First-principles data

At the r2SCAN level, Al2GaPAs2 in I-4m2 (+3% biaxial strain in the (001) plane) (remark: without LO-TO splitting) shows a highest zone-center phonon of 402 cm-1.
According to PBEsol, cubic zinc blende AlN (on the lattice of GaN) (remark: without LO-TO splitting) has a highest zone-center phonon of 578 cm-1. In experiments on AlN (F-43m), the highest zone-centre phonon is 646 cm⁻¹ (film, infrared spectroscopic ellipsometry).
According to PBE, B2 RuAl in Pm-3m (at 6 GPa) (remark: without LO-TO splitting) has a highest zone-center phonon of 326 cm-1.
At the PBEsol level, magnesium chromium oxide (MgCrO4) in I41/amd (remark: without LO-TO splitting) shows a highest zone-center phonon of 964 cm-1.
At the PET-OMat-S (machine-learned potential) level, potassium fluoride (KF) in Fm-3m (remark: without LO-TO splitting) shows a highest zone-center phonon of 168 cm-1. Experimentally, it has a highest zone-centre phonon of 185.8 cm⁻¹.
According to PBE, barium scandium tantalum oxide (Ba2ScTaO6) in P4/mmm (remark: without LO-TO splitting) has a highest zone-center phonon of 722 cm-1.
At the PBE+D3(BJ) level, Ga2TeS in P-6m2 (-1.5% biaxial strain in the (0001) plane) (remark: without LO-TO splitting) shows a highest zone-center phonon of 319 cm-1.
At the r2SCAN level, wurtzite GaN in P63mc (remark: without LO-TO splitting) shows a highest zone-center phonon of 697 cm-1. When GaN (P63mc) is measured, the highest zone-centre phonon is 692 cm⁻¹ (300 K, inelastic x-ray scattering).
At the PBEsol level, MnSe in P63/mmc (+1.5% biaxial strain in the (10-10) plane, other dimensions held) (remark: without LO-TO splitting) shows a highest zone-center phonon of 193 cm-1.
At the BLYP level, chalcopyrite ZnGeAs2 (-3% uniaxial strain along [001]) (remark: without LO-TO splitting) shows a highest zone-center phonon of 247 cm-1. Measurements on unstrained ZnGeAs2 (I-42d) find a highest zone-centre phonon of 276 cm⁻¹ (room-temperature micro-Raman).
According to MACE-MPA-0 (machine-learned potential), the Mo-Co-Cu compound Mo6CoCu in Pm-3 (remark: without LO-TO splitting) has a highest zone-center phonon of 222 cm-1.
At the MACE-MPA-0 (machine-learned potential) level, calcium lanthanum scandium oxide (CaLaScO4) in I4mm (remark: without LO-TO splitting) shows a highest zone-center phonon of 627 cm-1.
According to MACE-MPA-0 (machine-learned potential), lanthanum cadmium tin oxide (La2CdSnO6) in P4/mmm (remark: without LO-TO splitting) has a highest zone-center phonon of 747 cm-1.
According to PBEsol, cesium sulfide (Cs2S3) in Cmc21 (-2% biaxial strain in the (010) plane) (remark: without LO-TO splitting) has a highest zone-center phonon of 459 cm-1.
According to GFN1-xTB (tight binding), tin silicide (SnSi7) in Pmm2 (on the lattice of GeSi7) (remark: without LO-TO splitting) has a highest zone-center phonon of 492 cm-1.
According to PBE, Ga4P2AsSb in Pmm2 (remark: without LO-TO splitting) has a highest zone-center phonon of 323 cm-1.
According to PET-MAD-S 1.6 (machine-learned potential), titanium tantalum silicide (Ti3TaSi4) in Pmmm (remark: without LO-TO splitting) has a highest zone-center phonon of 408 cm-1.
At the SevenNet-l3i5 (machine-learned potential) level, KGaSiO4 in P63 (remark: without LO-TO splitting) shows a highest zone-center phonon of 1047 cm-1.
According to LDA, gallium phosphide (GaP) (+1% uniaxial strain along [110]) (remark: without LO-TO splitting) has a highest zone-center phonon of 368 cm-1. When unstrained GaP (F-43m) is measured, the highest zone-centre phonon is 366 cm⁻¹ (300 K, infrared reflectivity).
According to PET-OMat-S (machine-learned potential), niobium vanadium carbide (Nb3VC2) in P3m1 (+2.4% shear strain between [0001] and [11-20]) (remark: without LO-TO splitting) has a highest zone-center phonon of 627 cm-1.
At the PET-MAD-S 1.6 (machine-learned potential) level, lanthanum boride (LaB6) in Pm-3m (at 10 GPa) (remark: without LO-TO splitting) shows a highest zone-center phonon of 1177 cm-1. In experiments on LaB6 (Pm-3m) at ambient pressure, the highest zone-centre phonon is 1256 cm⁻¹ (single crystal, A1g mode, highest of the Raman-active modes, Raman scattering).
According to PET-OMAD-S (machine-learned potential), Cd2AsH in P4/mmm (remark: without LO-TO splitting) has a highest zone-center phonon of 591 cm-1.
At the PBE level, antifluorite Rb2S (-3% biaxial strain in the (001) plane) (remark: without LO-TO splitting) shows a highest zone-center phonon of 152 cm-1.
According to r2SCAN, rubidium cadmium antimonide (RbCdSb) in P4/nmm (remark: without LO-TO splitting) has a highest zone-center phonon of 138 cm-1.
According to PBEsol, AlGa2P2As in P3m1 (at 6 GPa) (remark: without LO-TO splitting) has a highest zone-center phonon of 470 cm-1.
At the PET-OMAD-S (machine-learned potential) level, V6BC3 in Amm2 (remark: without LO-TO splitting) shows a highest zone-center phonon of 725 cm-1.
According to PET-OMat-S (machine-learned potential), HfNb3O8 in C2/m (remark: without LO-TO splitting) has a highest zone-center phonon of 666 cm-1.
At the GFN1-xTB (tight binding) level, hcp Ag in P63/mmc (remark: without LO-TO splitting) shows a highest zone-center phonon of 164 cm-1.
According to PBEsol, hcp Pb in P63/mmc (remark: without LO-TO splitting) has a highest zone-center phonon of 75 cm-1.
According to Stillinger-Weber (force field), a freestanding sheet of molybdenum selenide (MoSe2) (-3% biaxial strain in its plane) (remark: without LO-TO splitting) has a highest zone-center phonon of 401 cm-1.
At the PET-OMat-S (machine-learned potential) level, Ni5Zn4Si in P4/mmm (remark: without LO-TO splitting) shows a highest zone-center phonon of 343 cm-1.
According to PBE, SiC in R-3m (-1.6% uniaxial strain along [11-20]) (remark: without LO-TO splitting) has a highest zone-center phonon of 886 cm-1. As measured, unstrained SiC (3C (zinc blende), F-43m) has a highest zone-centre phonon of 797.5 cm⁻¹ (292 K, FTIR reflectance).